Zr2NTe (Pmm2), +1.5% biaxial strain in the (100) plane
functional: PET-OMAD-S (machine-learned potential)
average volume per atom: 18.3 Å³ per atom

ordered Ga<sub>1.5</sub>Al<sub>0.5</sub>O<sub>3</sub> (Cm, monoclinic), +1.5% biaxial strain parallel to (001)
functional: DFT-LDA
average volume per atom: 10.2 Å³ per atom

dyscrasite (Ag<sub>3</sub>Sb) (Pmm2, orthorhombic)
functional: SCAN
DOS within ~0.2 eV of E<sub>F</sub>: 0.268 states/eV per atom

NbS<sub>2</sub>Br<sub>2</sub>, two-dimensional crystal
functional: rSCAN
E<sub>vac</sub> − E<sub>VBM</sub>: 5.97 eV

tetragonal PbTiO<sub>3</sub>
functional: AM05
remark: doubtful: it relaxed to a cell whose proportions differ from the given one's by over 8%
calculated band gap E<sub>g</sub>: 1.75 eV

NaBiS2 (R-3m)
functional: PET-MAD-S 1.6 (machine-learned potential)
average volume per atom: 24.0 Å³ per atom

TiNiGeSi (Pm), +2% uniaxial strain along [100]
functional: GGA-PBEsol
largest Si–ligand distance in the first coordination shell: 2.872 Å
mean strain normal to the load axis: -0.734 %

In<sub>3</sub>CuSn<sub>2</sub> (Immm, orthorhombic), fixed Ag<sub>3</sub>CuSn<sub>2</sub> cell
functional: r²SCAN
DOS within ~0.2 eV of E<sub>F</sub>: 0.373 states/eV per atom

GaAl<sub>2</sub> (P-3m1, trigonal), +1.2% biaxial strain parallel to (0001)
functional: GGA-PBEsol
DOS within ~0.2 eV of E<sub>F</sub>: 0.383 states/eV per atom
average Fermi velocity: 13.95 10⁵ m/s
elastic strain energy: 2.058 meV/atom
direction-averaged in-plane stress σ<sub>ip</sub> (positive for tension): 0.666 GPa

cubic perovskite BaSnO<sub>3</sub>
functional: r2SCAN+D3(BJ)
remark: doubtful: it includes the strain energy of another functional's geometry
formation energy from the elements: -2.51 eV per atom

CsMgI<sub>3</sub> (P6<sub>3</sub>/mmc, hexagonal)
functional: r²SCAN
remark: doubtful
electron band mass: 0.59 m_0

GeO2 (C2221)
functional: GGA-PBEsol
calculated minimum direct band gap: 3.229 eV
experiment: GeO2 (rutile, P42/mnm): band gap 4.68 eV (10 K, optical absorption)

ordered GaTe<sub>0.5</sub>Se<sub>0.5</sub> (P-3m1, trigonal), -2% biaxial strain parallel to (0001)
functional: PBE+D3(BJ)
average volume per atom: 26.4 Å³ per atom

Al4TeSe2S (P3m1)
functional: PBE+D3(BJ)
formation energy from the elements: -0.59 eV per atom

FePdNi<sub>2</sub> (P4/mmm, tetragonal)
functional: PET-OMat-S (machine-learned potential)
formation energy from the elements: -0.06 eV per atom

RuPt (R-3m, rhombohedral)
functional: r²SCAN
lowest q = 0 optical phonon frequency ν<sub>opt</sub> (minus sign if imaginary): 118.1 cm-1

NbN (Fm-3m, cubic), fixed HfN cell
functional: MACE-MPA-0 (machine-learned potential)
Voigt–Reuss–Hill shear modulus: 54.54 GPa
Young's modulus (Voigt–Reuss–Hill average): 151.6 GPa
c<sub>11</sub>: 437.9 GPa
c<sub>12</sub>: 123.3 GPa
c<sub>44</sub>: 21.71 GPa
Poisson's ratio ν<sub>H</sub> in the Hill approximation: 0.389
experiment: unstrained NbN (Fm-3m): shear modulus 165 GPa (Voigt average of elastic constants measured by neutron scattering), C11 608 GPa (295 K, neutron scattering), C12 134 GPa (295 K, neutron scattering), C44 117 GPa (295 K, neutron scattering), Poisson's ratio 0.26 (sound velocity); unstrained NbN (cubic, Fm-3m): Young's modulus 360 GPa (298 K)

La<sub>2</sub>Ti<sub>2</sub>O<sub>5</sub>S (P4/mmm, tetragonal)
functional: GGA-PBEsol
DOS within ~0.2 eV of E<sub>F</sub>: 0.368 states/eV per atom

TaNbCN (Pm, monoclinic)
functional: LAK
DOS within ~0.2 eV of E<sub>F</sub>: 0.489 states/eV per atom

rhombohedral SbI<sub>3</sub>
functional: PBE+D3(BJ)
remark: without LO-TO splitting
ω<sub>max</sub>(Γ): 165 cm-1
experiment: highest zone-centre phonon 177 cm⁻¹ (powder, Au mode, dispersed in Nujol, infrared absorption)

Co<sub>2</sub>Ni<sub>3</sub>Cu<sub>2</sub> (Cm, monoclinic)
functional: GGA-PBEsol
average volume per atom: 10.6 Å³ per atom

MgNiTe<sub>2</sub> (P-4m2, tetragonal)
functional: revPBE
average volume per atom: 29.8 Å³ per atom

t-Se, +1.6% biaxial strain parallel to (10-10)
functional: PET-OMat-S+D3(BJ) (machine-learned potential)
lowest q = 0 optical phonon frequency ν<sub>opt</sub> (minus sign if imaginary): 110.0 cm-1

Al3InP4 (P-43m), -1% uniaxial strain along [001]
functional: PET-OMAD-S (machine-learned potential)
remark: without LO-TO splitting
ω<sub>max</sub>(Γ): 422 cm-1